Computed values

crystal	space group	case	theory	remark	result	measured
Al3PAs2	#44	-	r2SCAN meta-GGA	-	longitudinal speed of sound in a polycrystal 6.610 km/s; transverse speed of sound in a polycrystal 3.789 km/s; elastic Debye temperature 446.8 K	-
ordered W0.75Mo0.25O3	#107	uniaxially strained by +1.6% along [001]	r2SCAN meta-GGA	doubtful	mean electron mass 0.27 electron masses	-
Pb11Bi	Pmm2	+1.6% uniaxial strain along [001]	optB88-vdW	doubtful: the k-mesh, or the interpolation on it, may be too coarse	energy relative to the unstrained cell 1.343 meV/atom; uniaxial stress, positive in tension 0.723 GPa	-
Hf2SiN4	#227	(111) biaxial strain, ε = +2%	DFT (PBEsol)	-	energy relative to the unstrained cell 12.96 meV/atom; mean in-plane stress, positive in tension 9.065 GPa	-
Ba2TiSnO6	P4/mmm	+1.5% biaxial strain in the (001) plane, other dimensions held	HSE06 hybrid DFT	-	computed band gap 3.2 eV	-
Nb3Ni4B7	Cmcm	-	DFT (PBE)	-	largest spin moment on one atom 0.000 μB	-
ScInSi2O7	#5	-	r²SCAN0	-	computed smallest direct gap 6.612 eV	-
ordered W0.8Mo0.2N	#187	(0001) biaxial strain, ε = +2%	SevenNet-0 (machine-learned potential)	-	energy relative to the unstrained cell 17.20 meV/atom; mean in-plane stress, positive in tension 12.53 GPa	-
Li3V3ZnO8	#12	-	PBE+U	-	energy of formation -2.3 eV per atom	-
RuNi2Si6	#164	-	DFT (PBEsol)	-	density of states within about 0.2 eV of the Fermi level 0.245 states/eV per atom	-
β-GaAlO3	#12	-	DFT-LDA	-	computed band gap 2.9 eV	GaAlO3 (alloy, R-3c): band gap = 6.45 eV (film, XPS energy-loss onset)
NbFeSb	F-43m	-	r2SCAN meta-GGA	-	energy of formation -0.3 eV per atom	-
PbV2F8	I4/mmm	-	r2SCAN meta-GGA	-	largest spin moment on one atom 1.900 μB	-
half-Heusler ZrNiSn	-	(001) biaxial strain, ε = +2%	DFT-LDA	-	volume 19 Å³ per atom	unstrained ZrNiSn (F-43m): volume = 18.91 Å³/atom (diffraction)
BP	#166	-	DFT (PBE)	-	energy of formation -0.3 eV per atom	BP (F-43m): formation enthalpy = -115.5 kJ/mol (298 K, fluorine combustion calorimetry)
NbW3S8	#25	-	r²SCAN+D3(BJ)	-	volume 18 Å³ per atom	-
In2Al2P3Bi	Pm	-	MACE-MPA-0 (machine-learned potential)	-	energy of formation -0.2 eV per atom	-
CoNi3	#65	(001) biaxial strain, ε = -1%	DFT (PBEsol)	-	longest distance from Co to its first shell of neighbours 2.456 Å; strain normal to the (001) plane 0.716 %	-
tetragonal SnO	-	-	r²SCAN+D3(BJ)	-	energy relative to the Cmce structure -152.9 meV/atom	-
PdNi3Si4	Pm	-	PET-OMat-S (machine-learned potential)	-	lowest optical phonon at the zone centre (negative if imaginary) 124.7 cm⁻¹	-
alpha-MoCl3	C2/m	-3.6% biaxial strain in the (001) plane	rVV10	-	net moment 0.0 μB per atom	-
Sb2FeGaO6	#146	(0001) in-plane biaxial strain of -3%, no out-of-plane cell relaxation	DFT (PBEsol)	-	mean distance to the nearest neighbour 1.942 Å; shortest distance from O to its first shell of neighbours 1.897 Å; longest distance from O to its first shell of neighbours 2.138 Å	-
PbHgS2	#166	under 8 GPa pressure	DFT-LDA	without LO-TO splitting	top optical phonon 272 cm⁻¹	-
GeSiN2O	Cc	Cc order with 43% unlike pairs	SevenNet-0+D3(BJ) (machine-learned potential)	-	volume 13 Å³ per atom	-
BaCaHf2O6	#123	-	DFT (PBEsol)	doubtful	hole mass (harmonic mean over directions) 1.247 m_e	-
PbGe3	P-4m2	-	PBEsol+SOC	-	energy of formation 0.2 eV per atom	-
PbHf2SiO8	#44	-	HSE06@PBE	-	computed smallest direct gap 2.724 eV	-
HfSSe	-	nanosheet, +1.6% uniaxial strain along the shortest lattice vector, other dimensions fixed	SevenNet-0 (machine-learned potential)	-	energy relative to the unstrained cell 1.792 meV/atom; uniaxial stress, positive in tension 0.892 N/m	-
Zr6NiZn	#200	-	DFT (PBEsol)	-	volume 19 Å³ per atom	-
AlB2	#191	-	PET-OMAD-S (machine-learned potential)	-	elastic constant C44 26.81 GPa; Poisson's ratio (Hill average) 0.262	-
TiGeSi4N8	#82	-	PBE0	-	computed smallest direct gap 4.720 eV	-
TiSSe	-	nanosheet, uniaxial strain of +3% in the sheet plane, transverse to the shortest primitive vector	GFN1-xTB (tight binding)	doubtful: so small a gap may close between the k-points	computed band gap 0.0 eV	-